Simulation summary

compound & symmetry & system & functional & remark & result & experiment \\
\hline
trigonal GeBi$_4$Te$_7$ & P$\bar{3}$m1 & - & HSE06@PBE & doubtful: the step to a band edge, which was taken from another method's bands, may not hold here & calculated energy band gap 0.66 eV & band gap 0.21 eV (powder, temperature dependence of resistivity in the intrinsic region) \\
trigonal BiSbTe$_2$ & P3m1 & - & PBE+D3(BJ) & - & unit-cell parameter a 4.294 Å; length of lattice vector c 24.75 Å; D$_{calc}$ 7.387 g/cm3; mean nearest-neighbour (NN) spacing 3.050 Å; smallest first-neighbour distance of bismuth 2.992 Å; distance from bismuth to the furthest atom in its first coordination sphere 3.268 Å & - \\
rhombohedral InNaS$_2$ & R$\bar{3}$m & - & PBEsol & - & minimum optical phonon frequency ω$_{min}$ at the Γ point (imaginary modes negative) 121.8 cm⁻¹; ε$_∞$ (isotropic average) 6.010; mean long-wavelength refractive index 2.451; birefringence Δn (n$_e$ − n$_o$) -0.361 & - \\
LaTiO2Te & P4/mmm & - & MACE-MPA-0 (machine-learned potential) & without LO-TO splitting & ω$_{max}$(Γ) 319 cm⁻¹ & - \\
rhombohedral AlInNSb & R3m & - & SevenNet-0 (machine-learned potential) & - & average volume per atom 22.0 Å3/atom & - \\
orthorhombic Sn$_6$O$_5$Se & Amm2 & - & HSE06@PBE & - & calculated energy band gap 0.70 eV & - \\
trigonal NiBr$_2$ & P$\bar{3}$m1 & started as C2/m & LDA (VWN) & doubtful: it includes the strain energy of another functional's geometry & relative total energy (P42/mnm phase taken as zero) 0.550 meV per atom & - \\
monoclinic ordered Ge$_{0.25}$Si$_{0.75}$O$_2$ & C2 & +2.4% uniaxial strain along [010], other dimensions held & AM05 & - & E$_{strain}$ 1.312 meV per atom; uniaxial normal stress (compression negative) 1.310 GPa & - \\
hexagonal SnSSe & P6$_3$mc & -0.8% biaxial strain in the (0001) plane & PET-OMat-S+D3(BJ) (machine-learned potential) & - & E$_{strain}$ 1.370 meV per atom; half-trace of the in-plane stress tensor (compression negative) -1.172 GPa & - \\
orthorhombic NbFeSn$_2$O$_6$ & Pmm2 & -0.8% uniaxial strain along [010] & rev-vdW-DF2 & - & average volume per atom 13.8 Å3/atom & - \\
rhombohedral ordered AlP$_{0.5}$As$_{0.5}$ & R3m & -1.5% biaxial strain in the (0001) plane & PBE & - & average volume per atom 21.7 Å3/atom & - \\
La2LuAlO6 & P-6m2 & - & MACE-MPA-0 (machine-learned potential) & without LO-TO splitting & ω$_{max}$(Γ) 817 cm⁻¹ & - \\
orthorhombic Cu$_3$Co & Cmmm & +3% uniaxial strain along [100] & SevenNet-0 (machine-learned potential) & - & E$_{strain}$ 3.337 meV per atom; uniaxial normal stress (compression negative) 2.825 GPa & - \\
fcc Ir & Fm$\bar{3}$m & - & LDA & - & N(E) within ~0.2 eV of E$_F$ 0.886 states/eV per atom; mean Fermi speed 8.170 10⁵ m/s; G$_{Hill}$ 241.6 GPa; isotropic Young's modulus in the Voigt–Reuss–Hill (VRH) scheme 603.8 GPa; elastic stiffness constant C$_{11}$ 640.4 GPa; elastic stiffness constant C$_{12}$ 282.2 GPa & shear modulus 209.9 GPa, Young's modulus 520 GPa (fcc), C11 580 GPa (single crystal, 300 K), C12 242 GPa (single crystal, 300 K) \\
tetragonal ordered Zn$_{0.5}$Hg$_{0.5}$Cl$_2$ & P$\bar{4}$m2 & - & PET-OMat-S+D3(BJ) (machine-learned potential) & - & E$_{form}$ -1.07 eV atom⁻¹ & - \\
tetragonal AlInYN$_3$ & I4mm & - & PBE0@PBE & - & calculated energy band gap 2.67 eV & - \\
tetragonal InCaRbP$_2$ & P$\bar{4}$m2 & -1.2% biaxial strain in the (001) plane & PBEsol & - & unit-cell parameter a 4.565 Å; length of lattice vector c 7.844 Å; D$_{calc}$ 3.071 g/cm3; mean nearest-neighbour (NN) spacing 2.842 Å; smallest first-neighbour distance of phosphorus 2.715 Å; distance from phosphorus to the furthest atom in its first coordination sphere 2.715 Å & - \\
trigonal Ge$_2$SbAsTe$_5$ & P3m1 & - & rev-vdW-DF2 & - & unit-cell parameter a 4.213 Å; length of lattice vector c 16.85 Å; D$_{calc}$ 6.282 g/cm3; mean nearest-neighbour (NN) spacing 2.959 Å & - \\
monoclinic PtVTi$_2$Si$_4$ & Pm & at 4 GPa & PBEsol & - & N(E) within ~0.2 eV of E$_F$ 0.499 states/eV per atom & - \\
orthorhombic ReY$_3$B$_7$ & Cmcm & - & PBEsol & - & unit-cell parameter a 3.501 Å; b 15.69 Å; length of lattice vector c 9.302 Å; D$_{calc}$ 6.872 g/cm3; mean nearest-neighbour (NN) spacing 2.074 Å; smallest first-neighbour distance of boron 1.756 Å & a = 3.537, b = 15.859, c = 9.396 Å (diffraction, on the paper's own axes) \\
monoclinic ordered YSc$_{0.5}$In$_{0.5}$N$_2$ & C2/m & -1% biaxial strain in the (100) plane & PBE & - & average volume per atom 13.3 Å3/atom & - \\
Mg2Si & Fm-3m & - & PBEsol & - & B$_0$ 57 GPa & bulk modulus 57 GPa \\
WTiV2Si4 & Pmm2 & -0.75% biaxial strain in the (100) plane & MACE-MPA-0 (machine-learned potential) & - & E$_{strain}$ 2.072 meV per atom; half-trace of the in-plane stress tensor (compression negative) -0.315 GPa & - \\
monoclinic Al$_5$Co$_4$NbTi$_2$ & Pm & -2.25% biaxial strain in the (100) plane, other dimensions held & r2SCAN & - & N(E) within ~0.4 eV of E$_F$ 0.685 states/eV per atom & - \\
LiMnAs & P4/nmm & +1% biaxial strain in the (001) plane & PET-OMat-S (machine-learned potential) & - & E$_{strain}$ 1.382 meV per atom; half-trace of the in-plane stress tensor (compression negative) 1.491 GPa & - \\
trigonal In$_6$PAs$_4$Sb & P3m1 & - & r2SCAN & - & calculated energy band gap 0.00 eV & - \\
GaSe & - & atomically thin sheet, +1.5% uniaxial strain along a shortest lattice vector & LDA & - & valence band maximum below the vacuum level 6.01 eV & - \\
tetragonal Sn$_4$PbS$_5$ & I4/mmm & -2% uniaxial strain along [001] & MACE-MPA-0 (machine-learned potential) & - & average volume per atom 25.2 Å3/atom & - \\
zinc-blende ZnSe & F-43m & - & PBEsol & without LO-TO splitting & ω$_{max}$(Γ) 210 cm⁻¹ & highest zone-centre phonon 205 cm⁻¹ (zinc blende, powder, 300 K, Raman scattering) \\
cristobalite-like BPO$_4$ & - & - & LDA & doubtful & hole conductivity effective mass (directional harmonic mean) 3.488 mₑ & - \\
CoTiNiAl & Pmmm & - & PET-OMat-S (machine-learned potential) & - & minimum optical phonon frequency ω$_{min}$ at the Γ point (imaginary modes negative) 136.7 cm⁻¹ & - \\
orthorhombic Ni$_2$CoMn & Pmmm & -0.75% uniaxial strain along [010] & LDA & - & total magnetic moment per atom 1.38 Bohr magnetons per atom & - \\